* LaScTaNbO₈ in I4̄: DFT-r2SCAN density ρ 6.480 g/cc, average nearest-neighbor distance ⟨d_NN⟩ 1.958 Å, lattice parameter a 5.223 Å, lattice parameter c 11.00 Å, average distance between Ta and its 4 nearest neighbours 1.885 Å, average distance between Nb and its 4 nearest neighbours 1.874 Å
* BiSbTe₃ in C2/m, sheet, thickness of 2 layers: r2SCAN+rVV10 EA 4.31 eV
* alpha-Co, (0001) surface, 14.1 Å slab: DFT-PBE workfunction 4.95 eV; vs lab value: work function = 5.2 eV (single crystal, (0001) face, angle-resolved photoemission)
* LiZn in Cmmm: DFT-PBE (remark: doubtful: the cell and its end members may not have kept one structure) mixing enthalpy (reference states: Li and Zn, both in space group P63/mmc) -200.4 meV/atom
* Cu₃Zr₂Zn in P3̄m1: DFT-PBE theoretical band-gap energy 0.00 eV
* YAlO₃ in R3̄c, (112̄0) surface, 7.9 Å slab: DFT-PBEsol average nearest-neighbor distance ⟨d_NN⟩ 1.933 Å, vertical distance between the film's topmost and bottommost nuclei 7.142 Å, minimum atomic pair distance r_min 1.829 Å
* LiF in Fm3̄m: DFT-PBE lattice parameter a 4.059 Å, density ρ 2.576 g/cc, average nearest-neighbor distance ⟨d_NN⟩ 2.030 Å, average distance between F and its 6 nearest neighbours 2.030 Å; vs lab value: a = 4.02 Å, density = 2.64 g/cm³ (NaCl type)
* wurtzite GaSb in P63mc: DFT-r2SCAN lattice parameter a 4.323 Å, lattice parameter c 7.132 Å
* MoSeTe in P6̄m2, neutral antisite Se on the Te sublattice (SeTe), 24-atom cell, μ_i = μ_i(pure element): rev-vdW-DF2 E_f -0.72 eV
* tetragonal MgF₂, (101) surface, 10.3 Å slab: DFT-PBEsol ionization potential 8.36 eV
* B2 CsI: DFT-PBE V/N 50.9 Å^3/atom; vs lab value: volume = 47.62 Å³/atom (diffraction)
* RuIr in P4/mmm, (110) surface, 3.8 Å slab: DFT-PBEsol (remark: doubtful: it includes the strain energy of another functional's geometry) surface energy σ 3.52 J m-2
* ferroelectric orthorhombic HfO₂, (100) surface, 5.2 Å slab: AM05 (remark: doubtful: it includes the strain energy of another functional's geometry) surface energy σ 1.35 J m-2
* chalcopyrite CuGaS₂ in I4̄2d, (110) surface, 5.6 Å slab: PBEsol+D3 theoretical band-gap energy 1.06 eV; vs lab value: bulk CuGaS2 (chalcopyrite, I-42d): band gap = 2.43 eV (300 K)
* NaAg3C2O6 in P-3m1: DFT-PBE (remark: doubtful) orientationally averaged effective hole mass (harmonic average) 1.672 m₀
* sphalerite-type CdSe: DFT-PBE theoretical max. energy gap near E_F 0.486 eV, theoretical occupied-unoccupied gap 0.486 eV; vs lab value: band gap = 1.67 eV (zincblende)